DFT results

r2SCAN+D3(BJ)-ATM predicts that C13H10N4O5 (space group C2) (-1.5% biaxial strain in the (010) plane) has a mean atomic volume of 9.5 Å³ per atom. In experiments on unstrained C13H10N4O5 (C2), the volume is 9.89 Å³/atom (120 K, diffraction). SCAN+rVV10 predicts that trigonal Zr<sub>2</sub>TaSe<sub>4</sub>Te<sub>2</sub> (space group No. 156) has a mean atomic volume of 27.0 Å³ per atom. r2SCAN+D4 predicts that orthorhombic C<sub>2</sub>N<sub>2</sub>Te (space group No. 64) has a direction-averaged hole mass m<sub>h</sub> (harmonic mean) of 1.194 m₀. MACE-MPA-0 (machine-learned potential) gives trigonal ZnLiNaO<sub>2</sub> (space group No. 156) (uniaxially strained by -2.4% along [0001]) a mean atomic volume of 11.1 Å³ per atom. HSE06 predicts that rhombohedral Co<sub>3</sub>PtNb<sub>2</sub> (space group No. 166) (uniaxially strained by +2% along [1-100]) has a computed E<sub>g</sub> of 0.00 eV. SevenNet-0 (machine-learned potential) gives monoclinic Cd<sub>2</sub>BaCs<sub>2</sub>S<sub>4</sub> (space group No. 12) an arithmetic mean of the Voigt and Reuss shear moduli of 10.53 GPa, an aggregate Young's modulus Y (VRH) of 27.48 GPa, a ν<sub>H</sub> of 0.304, a longitudinal wave velocity of the polycrystalline aggregate of 2.983 km s⁻¹, a v<sub>t</sub> (polycrystal) of 1.581 km s⁻¹ and a Debye temperature derived from elastic moduli of 163.8 K. PBEsol predicts that monoclinic CdZnMg<sub>4</sub>O<sub>6</sub> (space group No. 5) (uniaxially strained by -1% along [010]) has a direction-averaged hole mass m<sub>h</sub> (harmonic mean) of 0.917 m₀, an E<sub>strained</sub> − E<sub>unstrained</sub> of 0.867 meV atom⁻¹ and a uniaxial stress σ (positive in tension) of -2.470 GPa. r2SCAN+D3(BJ) gives triclinic C<sub>16</sub>H<sub>30</sub>Si<sub>2</sub> (space group No. 2) (at a pressure of 1.5 GPa) (remark: doubtful) a conduction-band effective mass of 4.19 m₀. r²SCAN predicts that trigonal CGe<sub>13</sub>Si<sub>2</sub> (space group No. 156) has a lattice parameter a of 3.900 Å, a lattice parameter c of 25.64 Å, a density ρ of 4.977 g/cm^3, a mean nearest-neighbor separation of 2.353 Å, a shortest C nearest-neighbour distance of 2.012 Å and a distance from carbon to the furthest atom in its first coordination sphere of 2.012 Å. HSE06 gives orthorhombic Au<sub>2</sub>V (space group No. 63) ((001) plane strained biaxially by -0.5%) a computed E<sub>g</sub> of 0.00 eV. r²SCAN predicts that C8H6Te2 (space group P21/c) (remark: doubtful) has a conduction-band effective mass of 2.48 m₀. PBEsol predicts that tetragonal AlCr<sub>8</sub> (space group No. 139) has a density ρ of 7.139 g/cm^3, a mean nearest-neighbor separation of 2.404 Å, a lattice parameter a of 8.544 Å, a lattice parameter c of 2.823 Å and a mean first-shell distance ⟨R⟩ for the Cr site of 2.563 Å. SevenNet-l3i5 (machine-learned potential) gives cubic RuTlCsF<sub>6</sub> (space group No. 216) a mean atomic volume of 20.1 Å³ per atom. HSEsol gives orthorhombic GaAlNAs (space group No. 25) (Pmm2 ordered phase, 44% dissimilar pairs) a computed E<sub>g</sub> of 0.00 eV. r²SCAN gives V4Co5Sb5 (space group I-4) (+2% biaxial strain in the (100) plane, other dimensions held) a mean nearest-neighbor separation of 2.424 Å, a shortest V nearest-neighbour distance of 2.366 Å and a distance from vanadium to the furthest atom in its first coordination sphere of 2.547 Å. PBEsol predicts that monoclinic RuLi<sub>5</sub>O<sub>4</sub> (space group No. 12) has a maximum atom-resolved spin moment of 2.134 μB. mBEEF gives orthorhombic Ag<sub>2</sub>Cu<sub>3</sub>Pt<sub>4</sub> (space group No. 44) (remark: doubtful: it includes the strain energy of another functional's geometry) a ΔH<sub>f</sub> of 0.00 eV/atom. r2SCAN+D3(BJ) predicts that C16H6S6 (space group C2/c) (at 1.5 GPa) has a mean atomic volume of 11.6 Å³ per atom. In the lab, C16H6S6 (C2/c) at ambient pressure shows a volume of 12.73 Å³/atom (160 K, diffraction). r²SCAN gives rhombohedral Ni<sub>4</sub>Mo (space group No. 166) (with the lattice vectors of MoPd<sub>4</sub>) a bulk modulus of 31 GPa. HSE06 predicts that VNbO4 (space group Cmm2) (spins parallel) has a net magnetic moment μ of 0.33 Bohr magnetons per atom. MACE-MPA-0 (machine-learned potential) gives orthorhombic Co<sub>6</sub>TiSi<sub>5</sub> (space group No. 65) (at a pressure of 6 GPa) a mean atomic volume of 10.7 Å³ per atom. SevenNet-l3i5 (machine-learned potential) gives Hg5Se3Te2 (space group Imm2) (remark: without LO-TO splitting) an ω<sub>max</sub>(Γ) of 155 cm^-1. rSCAN predicts that cubic CoFe<sub>3</sub>N<sub>4</sub> (space group No. 215) has a ΔH<sub>f</sub> of -0.04 eV/atom. BEEF-vdW predicts that Hf5Au3 (space group P4/mmm) has a mean atomic volume of 20.5 Å³ per atom.